r²SCAN predicts that CuZr4Se4S4 in F-43m has a volume of 23 Å³/atom.
r²SCAN+rVV10 gives YZrBi in I4/mmm a volume of 26 Å³/atom.
r²SCAN gives Bi3PdTa12O36 in P1 a volume of 13 Å³/atom.
r²SCAN+rVV10 gives LiSr2InGe2 in Pnma a volume of 25 Å³/atom. In experiments on LiSr2InGe2 (Pnma), the volume is 25.23 Å³/atom (293 K, diffraction).
r²SCANh gives Ba8Zn15SnO24 in Fmm2 a volume of 14 Å³/atom.
r²SCAN predicts that cadmium cyanamide (CdCN2) in R-3m has a volume of 13 Å³/atom. As measured, it has a volume of 13.10 Å³/atom (diffraction).
r²SCAN gives Cd31NiSe32 in P-1 a volume of 23 Å³/atom.
r²SCAN gives Ag4Hg3Sn2Se9 in P1 a volume of 28 Å³/atom.
r²SCAN+rVV10 gives Zn2Sn2Sb3N in C2 a volume of 25 Å³/atom.
r²SCAN gives Pt5AuS8 in F-43m a volume of 18 Å³/atom.
r²SCAN predicts that TlDy6S4 in Cmcm has a volume of 23 Å³/atom.
r²SCAN gives Ni2In-type MnPtGa a volume of 15 Å³/atom. Experimentally, it has a volume of 15.08 Å³/atom (diffraction).
r²SCAN+U gives Mg7MnMo16O32 in I-42m a volume of 12 Å³/atom.
HSE gives Ba3In2(PO4)4 in P21/c a volume of 14 Å³/atom.
HSE gives CuAlTeSe in Cc a volume of 25 Å³/atom.
OFR2 gives Ti2V2Ru in I4/mmm a volume of 14 Å³/atom.
r²SCAN predicts that K3In2Te4 in Pnnm has a volume of 39 Å³/atom.
r²SCAN+U predicts that Y2MoO6 in C2/c has a volume of 13 Å³/atom. As measured, it has a volume of 12.70 Å³/atom (diffraction).
r²SCAN+U gives CeCrF6 in Fm-3m a volume of 19 Å³/atom.
r²SCAN predicts that Pr3Au5In in Pmn21 has a volume of 24 Å³/atom.
HSE predicts that Cu3VS4 in P-43m has a volume of 20 Å³/atom. As measured, it has a volume of 19.59 Å³/atom (diffraction).
r²SCAN predicts that Sr3Rh2O7 in Pbcn has a volume of 13 Å³/atom.
r²SCAN gives GdBrF2 in R-3m a volume of 19 Å³/atom.
r²SCAN+rVV10 gives BiGa2Te3 in Immm a volume of 28 Å³/atom.